SrCrSb (P4/nmm) by DFT-r2SCAN → average volume per atom 27.7 Å^3/atom
LiAuF6 (R-3) by DFT-r2SCAN → K_0 25 GPa
KAl3P2S2 (P-4m2) by r2SCANh → calculated energy band gap 2.92 eV
Sc5InAl2O12 (P1) by DFT-r2SCAN → average volume per atom 11.1 Å^3/atom
Li2ZnO2 (P-42m) by r2SCANh → calculated energy band gap 4.05 eV
HfTaO3N (Pc) by DFT-HSE06 → calculated smallest direct gap 3.75 eV, ρ 10.80 g/cm³, energy relative to the most stable decomposition products 104 meV/atom [experiment: Ta0.5Hf0.5N0.5O1.5 (alloy, P21/c): smallest direct gap = 2.66 eV (diffuse reflectance)]
Rb2NiF5 (P4/mmm) by DFT-r2SCAN → average volume per atom 18.0 Å^3/atom
LaPtSb (F-43m) by DFT-r2SCAN → calculated smallest direct gap 0.30 eV, calculated SOC-corrected band gap 0.12 eV
LuThPt2 (P21/m) by DFT-r2SCAN → net magnetization 0.00 Bohr magnetons per atom
Co4Fe5Ge3O16 (Cm) by DFT-r2SCAN → largest atomic magnetic moment 3.62 μB, magnetization 0.00 T, FM stabilisation energy against the most favourable competing order -84 meV per magnetic atom
zircon-type SmCrO4 by r2SCAN+U (remark: 4f moments left out) → largest atomic magnetic moment 0.79 μB, magnetization 0.14 T, FM stabilisation energy against the most favourable competing order 4 meV per magnetic atom
SrMnSn (P4/nmm) by DFT-r2SCAN → largest atomic magnetic moment 4.23 μB, magnetization 0.00 T, FM stabilisation energy against the most favourable competing order -197 meV per magnetic atom
La3Cd2Al7 (R-3m) by DFT-r2SCAN → average volume per atom 21.9 Å^3/atom
AgMnO3 (R-3) by r2SCAN+U → largest atomic magnetic moment 2.62 μB, magnetization 0.42 T, unsigned degree of spin polarisation at E_F 100 %, FM stabilisation energy against the most favourable competing order 40 meV per magnetic atom
La2ICl2 (C2/m), gap: HSE06 by the Bethe-Salpeter equation (on r2SCAN's bands, from HSE06's gap) → first optically allowed excitonic transition energy (using the HSE06 bandgap) 0.68 eV
Sb2O3 (I41cd) by r2SCAN+rVV10 → net magnetization 0.00 Bohr magnetons per atom
CeB4C2 (I4/mmm) by DFT-PBE → net magnetization 0.04 Bohr magnetons per atom
KCuTe (Cmcm) by DFT-PBE → net magnetization 0.00 Bohr magnetons per atom
Ba3Hf2ZrO9 (P4/mmm) by DFT-HSE06 → calculated energy band gap 4.88 eV
α-MnAs, double counting: fixed, kelvin: 600 by PBEsol+DMFT at 600 K with a fixed double counting, paramagnetic → PM-state E_gap (DMFT) 0.0 eV, largest long-time local moment (z component, paramagnetic DMFT) 3.2 μB, largest instantaneous local magnetic moment along one axis from DMFT 3.44 μB [experiment: MnAs (P63/mmc): band gap = 0 eV (metallic, no gap)]
Tl2HgTe4 (I-42d), NM calculation by r2SCAN+rVV10 → average volume per atom 33.9 Å^3/atom
La3Mn2As2F7 (Amm2) by r2SCAN+U → net magnetization 0.00 Bohr magnetons per atom
Cs4SnBr6 (R-3c) by r2SCAN+rVV10 → E_f -1.74 eV/atom
Ca2CrOsO6 (P21/c) by DFT-r2SCAN → calculated energy band gap 0.84 eV
SrCo2ThO6 (P1) by r2SCANh → calculated smallest direct gap 1.75 eV, ρ 7.85 g/cm³
ScNi5 (P6/mmm) by DFT-r2SCAN → ρ 7.50 g/cm³, energy relative to the most stable decomposition products 14 meV/atom, atomisation energy per atom 4.81 eV/atom, density of states at the Fermi energy 0.71 per eV per atom
LiSc2Sn2 (P4/mbm) by DFT-PBE → average volume per atom 22.8 Å^3/atom
NaLa2RuO6 (P21/c) by DFT-r2SCAN → maximum altermagnetic spin splitting 0.13 eV, average altermagnetic spin splitting 0.019 eV, energy by which the lowest altermagnetic ordering is favored over its best non-AM competitor 0.0 meV per magnetic atom
TcI2Cl2 (P2/c) by DFT-r2SCAN → E_f -0.61 eV/atom
NbICl3 (Imm2) by DFT-HSE06 → calculated energy band gap 0.78 eV
Sb2N2Se3F12 (P1) by r2SCAN+D4 → E_f -1.69 eV/atom
BaFe4O7 (P63/m) by r2SCAN+U → net magnetization 0.00 Bohr magnetons per atom